Computed values

* Li2SiO3 [Cmc21]: r²SCAN atomic volume 9.8 Å³/atom; vs measured: volume = 9.83 Å³/atom (298 K, diffraction)
* CuMnGeO4 [Pnma]: r2SCAN+U atomic volume 11.6 Å³/atom
* orthorhombic Y₂AgCuO₄ [Amm2, orthorhombic]: r²SCAN atomic volume 13.1 Å³/atom
* monoclinic VWSi₂ [P2₁/m, monoclinic]: r²SCAN atomic volume 13.7 Å³/atom
* monoclinic AlNbMoO₇ [P2₁, monoclinic]: r2SCAN+rVV10 atomic volume 11.4 Å³/atom
* hexagonal KNaTiF₆ [P6₃/mmc, hexagonal]: r²SCAN atomic volume 15.3 Å³/atom
* trigonal Ru₄C [P-3m1, trigonal]: r²SCAN atomic volume 11.9 Å³/atom
* hexagonal GaGe₃N₅ [P6₃/m, hexagonal]: r²SCAN atomic volume 12.0 Å³/atom
* monoclinic K₉Co₇O₁₆ [C2, monoclinic]: r2SCAN+U atomic volume 15.9 Å³/atom
* Li7Mn9Rh7O32 [Cm]: r2SCAN+U atomic volume 10.4 Å³/atom
* rhombohedral LiZn₂ScS₄ [R3m, rhombohedral]: r²SCAN atomic volume 19.8 Å³/atom
* triclinic K₈SrCdW₄ReO₂₀(AsO₄) [P1, triclinic]: HSE06 atomic volume 19.5 Å³/atom
* trigonal Mg₂SbSe₃F [P-3m1, trigonal]: r2SCAN+rVV10 atomic volume 22.6 Å³/atom
* hexagonal MgW₂CoP₄ [P-6m2, hexagonal]: r2SCAN+rVV10 atomic volume 14.6 Å³/atom
* Ti4CO2 [Cmmm]: r2SCAN+rVV10 atomic volume 10.8 Å³/atom
* ilmenite-type CaSnO₃: r²SCAN atomic volume 13.4 Å³/atom; vs measured: volume = 13.29 Å³/atom (diffraction)
* AgScMoO5 [C2/m]: r²SCAN atomic volume 16.4 Å³/atom
* Ni8ZnSi2 [Immm]: r²SCAN atomic volume 11.0 Å³/atom
* trigonal ScZn₂Ga [P3, trigonal]: r²SCAN atomic volume 16.9 Å³/atom
* monoclinic GeTeS [P2₁/c, monoclinic]: r2SCAN+rVV10 atomic volume 29.1 Å³/atom
* orthorhombic V₂PdAu₂ [Immm, orthorhombic]: r²SCAN atomic volume 15.8 Å³/atom
* monoclinic K₂TlBi₂F₁₀ [P2₁/c, monoclinic]: r²SCAN atomic volume 16.8 Å³/atom
* tetragonal VFe₄Si₂ [P4₂/mnm, tetragonal]: r²SCAN atomic volume 12.3 Å³/atom
* high-pressure monoclinic NbS₃: r2SCAN+rVV10 atomic volume 18.9 Å³/atom
* rhombohedral CuNi₂CrO₆ [R3, rhombohedral]: r2SCAN+U atomic volume 9.4 Å³/atom
* triclinic Zn₂GeO₃ [P-1, triclinic]: r²SCAN atomic volume 13.7 Å³/atom
* cubic Sr₂Ta₄H₁₃ [F-43m, cubic]: r²SCAN atomic volume 9.6 Å³/atom
* tetragonal Ba₂TiGe₂O₈ [P4bm, tetragonal]: r²SCAN atomic volume 15.9 Å³/atom; vs measured: Ba2TiGe2O8 (Cmm2): volume = 15.61 Å³/atom (diffraction)
* Cu2HgRuSe4 [P21]: r2SCAN+rVV10 atomic volume 19.3 Å³/atom
* monoclinic AlZrF₇ [C2/m, monoclinic], spin polarization neglected: r2SCAN+U+rVV10 atomic volume 11.6 Å³/atom
* orthorhombic VCoP [Pnma, orthorhombic]: r²SCAN atomic volume 11.4 Å³/atom
* Sr2ScCrAsO3 [P4/nmm]: r²SCAN atomic volume 16.7 Å³/atom